* α-LiAlO$_{2}$ (R$\bar{3}$m), (11$\bar{2}$0) slab, film thickness 12.7 Å: PBEsol+D3 ionisation energy 5.90 eV
* monoclinic LaTaO$_{4}$, (001) slab, film thickness 7.6 Å: LDA ionisation energy 5.95 eV
* InGaZnO4 (R3m), (11-20) surface, 4.9 Å film: LDA ionisation energy 6.05 eV
* galena (PbS) (Fm$\bar{3}$m), (110) slab, film thickness 18.8 Å: r²SCAN+rVV10 ionisation energy 4.37 eV [lab value: PbS (Fm-3m): ionisation energy 5 eV (photoemission threshold)]
* CdS (P6$_{3}$/mmc), (10$\bar{1}$0) slab, film thickness 13.2 Å: r2SCAN ionisation energy 6.01 eV [lab value: CdS (P63mc): ionisation energy 7.26 eV (photoemission)]
* Ga$_{2}$Te$_{3}$ (Cc), (010) slab, film thickness 14.2 Å: RPBE ionisation energy 4.54 eV
* Al$_{3}$PAs$_{2}$ (P3m1), (11$\bar{2}$0) slab, film thickness 8.0 Å: PBE+D3 ionisation energy 5.33 eV
* K2ClBr (P4/mmm), (110) surface, 13.1 Å film: HSE06@PBE ionisation energy 7.03 eV
* SnGeS$_{2}$Se$_{2}$ (Pm), free-standing 2D crystal, 1-layer slab: vdW-DF-cx (remark: doubtful) ionisation energy 5.86 eV
* In4TeSeS2 (No. 8), two-dimensional structure, number of layers: 3: HSE06@PBE (remark: doubtful) ionisation energy 5.54 eV
* GaAlN$_{2}$, (11$\bar{2}$0)-oriented slab, roughly 8 angstroms thick: PBEsol ionisation energy 5.75 eV
* In$_{2}$SeS (P2$_{1}$/m), free-standing 2D crystal, 1-layer slab: LDA ionisation energy 5.80 eV
* Pb3Bi2Sb4Te12, sheet: HSE06 ionisation energy 5.55 eV
* zinc-blende AlP (F-43m), (110) surface, 11.6 Å film: LDA ionisation energy 5.78 eV
* MnP$_{2}$SnSe$_{4}$S$_{2}$, free-standing 2D crystal: PBE ionisation energy 4.85 eV
* Bi$_{2}$Sb$_{2}$Se$_{3}$Te$_{3}$, free-standing 2D crystal: PBE ionisation energy 5.37 eV
* Cu2InScO4 (P-3m1), (11-20) surface, 4.9 Å film: PBEsol ionisation energy 4.36 eV
* BAs (P3m1), sheet, 2 layers: HSE06@PBE ionisation energy 5.13 eV
* InBr, sheet: rSCAN ionisation energy 5.24 eV
* rock-salt RbF (Fm-3m), (001) surface, 17.2 Å film: r2SCAN ionisation energy 6.02 eV
* tetragonal SiS$_{2}$ (I$\bar{4}$2d), (110) slab, film thickness 10.0 Å: HSE06@PBE ionisation energy 7.52 eV
* PbZnS$_{2}$ (Cm), (010) slab, film thickness 3.7 Å: HSE06@PBE ionisation energy 6.21 eV
* SnSi5 (P3m1), (11-20) surface, 8.0 Å film, hydrogen-capped: PBEsol ionisation energy 4.66 eV
* Ga4AlSb5 (Imm2), (100) surface, 8.7 Å film: HSE06 ionisation energy 5.00 eV